1. ordered AlTe0.5Se0.25S0.25 in P3m1, on the lattice of Ga4Te2SeS: PBE+D3 calculated electronic band gap 0.70 eV
2. beta-HgS in F-43m, on the lattice of CdS: HSE03 calculated electronic band gap 0.27 eV [experiment: HgS (F-43m): optical gap 0.54 eV (film, absorption edge from transmission and reflection)]
3. Ta2MoC3 in I4/mmm: PBEsol calculated electronic band gap 0.00 eV
4. Cu2CdSnO4 in C2/m, -0.75% biaxial strain in the (001) plane: HSEsol calculated electronic band gap 1.46 eV
5. TaMo2 in Fmmm, +1.5% biaxial strain in the (001) plane, other dimensions held: LDA calculated electronic band gap 0.00 eV
6. Hf2S3O in P21: HSE06@PBE calculated electronic band gap 2.29 eV
7. InAl5P6 in Cm, on the lattice of GaAl5P6: PBE calculated electronic band gap 1.78 eV
8. HfGeSi2O8 in I-4m2, +1% biaxial strain in the (110) plane: HSE06@PBE calculated electronic band gap 3.12 eV
9. ordered Ge0.5Si2Sn0.5C2 in P3m1, +2% biaxial strain in the (10-10) plane, other dimensions held: PBEsol calculated electronic band gap 0.00 eV
10. ordered GaTe0.25Se0.25S0.5 in R3m: r2SCAN calculated electronic band gap 0.74 eV
11. In2CS in P3m1: HSE06 calculated electronic band gap 0.56 eV
12. ordered InGa0.5Al0.5O3 in P-6m2, -0.75% biaxial strain in the (0001) plane: PBEsol calculated electronic band gap 1.60 eV
13. ordered MoS1.5Se0.5, two-dimensional crystal: LDA calculated electronic band gap 1.71 eV
14. NiCuAl2 in P4/mmm, -4.5% biaxial strain in the (110) plane: PBE calculated electronic band gap 0.00 eV
15. Mg4H7F in Amm2: GW (G₀W₀@PBE) calculated electronic band gap 6.25 eV
16. Ge5Si7 in P3m1: HSE06 calculated electronic band gap 1.00 eV